DFT results

FeGeMo (space group F-43m, no. 216) by DFT-HSE06 → theoretical minimum vertical gap between the valence and conduction bands 1.30 eV
Mo2S5 (space group P1, no. 1) by r2SCAN+rVV10 → theoretical minimum vertical gap between the valence and conduction bands 1.42 eV
Ag4RuO5 (space group P-1) by DFT-r2SCAN → theoretical minimum vertical gap between the valence and conduction bands 0.44 eV
FeMgMnS3 (space group Pnma, no. 62) by r2SCAN+rVV10 → theoretical minimum vertical gap between the valence and conduction bands 0.89 eV
S2Sn (space group P63/mmc, no. 194) by DFT-HSE06 → theoretical minimum vertical gap between the valence and conduction bands 1.13 eV; vs experiment: S2Sn (CdI2 type (C6), P-3m1): smallest direct gap = 2.88 eV (direct transition, optical absorption)
AsFe2O3ScSr (space group I4mm, no. 107) by r2SCANh → theoretical minimum vertical gap between the valence and conduction bands 1.86 eV, density 5.22 g/cm3, energy relative to competing phases 128 meV/atom
Ca3Y2Sb4 (space group Pc) by DFT-r2SCAN → theoretical minimum vertical gap between the valence and conduction bands 0.32 eV
LiMnP (space group R-3m, no. 166) by r2SCANh → theoretical minimum vertical gap between the valence and conduction bands 1.88 eV, density 3.07 g/cm3, energy relative to competing phases 20 meV/atom; vs experiment: LiMnP (LiMnP type, P4/nmm): density = 3.05 g/cm³ (measured density)
NaO3Ru (space group R-3, no. 148) by DFT-HSE06 → theoretical minimum vertical gap between the valence and conduction bands 2.39 eV, density 4.65 g/cm3, energy relative to competing phases -16 meV/atom
Al3CuO6 (space group P21/c, no. 14) by DFT-r2SCAN → theoretical minimum vertical gap between the valence and conduction bands 0.75 eV
BiFe3O6 (space group P212121, no. 19) by r2SCAN+U+rVV10 → theoretical minimum vertical gap between the valence and conduction bands 1.64 eV
BaK3Te7Y3 (space group P3m1, no. 156) by DFT-HSE06 → theoretical minimum vertical gap between the valence and conduction bands 1.30 eV, theoretical E_g^SOC 0.77 eV
Ga2HfO5 (space group P2/m) by DFT-r2SCAN → theoretical minimum vertical gap between the valence and conduction bands 3.69 eV
Ba4Sb2Se (space group I-42d, no. 122) by r2SCAN+rVV10 → theoretical minimum vertical gap between the valence and conduction bands 1.23 eV
Cu4MgO5 (space group C2/c) by r2SCANh → theoretical minimum vertical gap between the valence and conduction bands 2.60 eV, density 6.09 g/cm3, energy relative to competing phases 68 meV/atom
CaRhF6 (space group R-3) by DFT-HSE06 → theoretical minimum vertical gap between the valence and conduction bands 2.40 eV, density 3.27 g/cm3, energy relative to competing phases 6 meV/atom
Cd2O3Sr (space group Cmcm, no. 63) by DFT-HSE06 → theoretical minimum vertical gap between the valence and conduction bands 2.61 eV
rock-salt CaO by DFT-r2SCAN → theoretical minimum vertical gap between the valence and conduction bands 4.58 eV; vs experiment: smallest direct gap = 7.08 eV (assigned to Γ though others put the least direct gap at X, at an unstated temperature)
BLiO4Si (space group Pc, no. 7) by DFT-r2SCAN → theoretical minimum vertical gap between the valence and conduction bands 7.36 eV
AuCuS2 (space group C2/m, no. 12) by r2SCANh → theoretical minimum vertical gap between the valence and conduction bands 1.61 eV, density 6.50 g/cm3, energy relative to competing phases 72 meV/atom
SrZr2O5 (space group P-62m) by DFT-r2SCAN → theoretical minimum vertical gap between the valence and conduction bands 3.79 eV
NiPd2O3 (space group C2/c) by r2SCAN+U → theoretical minimum vertical gap between the valence and conduction bands 1.38 eV
O6Rh2W (space group P42/mnm, no. 136) by r2SCANh → theoretical minimum vertical gap between the valence and conduction bands 0.99 eV, density 8.38 g/cm3, energy relative to competing phases -10 meV/atom
Fe3I4Te (space group P213, no. 198) by r2SCAN+U+rVV10 → theoretical minimum vertical gap between the valence and conduction bands 2.07 eV
CeSi2O6 (space group P-31m) by DFT-HSE06 → theoretical minimum vertical gap between the valence and conduction bands 3.33 eV
O2Se (space group Cmce, no. 64), spin polarization neglected by r2SCAN+rVV10 → theoretical minimum vertical gap between the valence and conduction bands 4.23 eV
AlAs4GaMn2O16 (space group P-1, no. 2) by DFT-HSE06 → theoretical minimum vertical gap between the valence and conduction bands 3.71 eV, density 4.56 g/cm3, energy relative to competing phases 25 meV/atom
BGaO6Sn2 (space group P-1, no. 2) by r2SCAN+rVV10 → theoretical minimum vertical gap between the valence and conduction bands 2.12 eV
ZnNiSb2O5 (space group P21/c) by r2SCAN+U+rVV10 → theoretical minimum vertical gap between the valence and conduction bands 3.01 eV
Ni2O5ZnZr (space group C2, no. 5) by r2SCAN+U → theoretical minimum vertical gap between the valence and conduction bands 3.31 eV
Sc2Te3 (space group R-3c, no. 167) by DFT-HSE06 → theoretical minimum vertical gap between the valence and conduction bands 1.11 eV
As5Ba3WY (space group P-1, no. 2) by DFT-HSE06 → theoretical minimum vertical gap between the valence and conduction bands 1.13 eV, density 5.62 g/cm3